Hf1 O8 Ti1 Zr2 (P-42m), -2% strain applied along the [001] axis by optB88-vdW => theoretical band gap 3.29 eV
Cd1 Cl6 Sn1, isolated sheet by MACE-MPA-0 (machine-learned potential) => lowest optical phonon at the zone centre (negative if imaginary) 46.22 cm⁻¹
TiIn3O6 (R3), +2.4% uniaxial strain along [11-20] by SevenNet-l3i5 (machine-learned potential) => energy relative to the unstrained cell 3.168 meV/atom, uniaxial stress, positive in tension 3.366 GPa
Ga5InN6 (P3m1), +1% biaxial strain in the (0001) plane by PBE+D3 => hole mass (harmonic mean over directions) 0.533 m_e
Mn1 S5 Zn4 (P3m1), P3m1 atomic arrangement with 10% mixed pairs by GGA-PBE => largest spin moment on one atom 4.232 μB, energy relative to the P3m1 order with 20% unlike pairs 3.024 meV/atom
defect chalcopyrite zinc gallium sulfide, +0.5% strain applied along the [100] axis by GGA-PBEsol => electron effective mass 0.22 m_e
ZrSiO4 (zirconium orthosilicate) (Pmc21) by GGA-PBEsol => volume 17.1 Å³/atom [lab value: ZrSiO4 (I41/amd): volume 10.94 Å³/atom (diffraction)]
BSb (F-43m) by GW (G₀W₀@PBE) => theoretical band gap 1.17 eV
Mo7 Si8 Zr1 (Pmmm) by DFT-LDA => density of states within about 0.4 eV of the Fermi level 0.677 states/eV per atom
chalcopyrite zinc tin diphosphide (I-42d) by HSE => theoretical smallest direct gap 1.755 eV [lab value: band gap 1.66 eV]
Cd1 Cu2 O4 Sn1 (P312), biaxially strained by +1% in the (10-10) plane by MACE-MPA-0 (machine-learned potential) => volume 14.7 Å³/atom
Ga4 Ni3 Pt1 (R3) by MACE-MPA-0 (machine-learned potential) => formation energy -0.47 eV/atom
Al1 N2 Sc1 (R-3m) by GGA-PBE (remark: without LO-TO splitting) => highest zone-center phonon 668 cm-1
Ba1 O6 Pb1 Ru1 Sr1 (I-4) by HSEsol => theoretical band gap 0.00 eV
In (Fm-3m) by GGA-PBE => density of states within about 0.2 eV of the Fermi level 0.478 states/eV per atom, mean Fermi velocity 13.81 10⁵ m/s, shear modulus (Hill average) 3.03 GPa, Young's modulus (Hill average) 8.82 GPa, elastic constant C11 35.90 GPa, elastic constant C12 35.07 GPa [lab value: In (A6 (tetragonal), I4/mmm): shear modulus 3.63 GPa; In (I4/mmm): Young's modulus 10.8 GPa (annealed)]
Mn5Si3-type pentaniobium trisilicide, at a pressure of 6 GPa by GGA-PBE => change in volume -2.983 %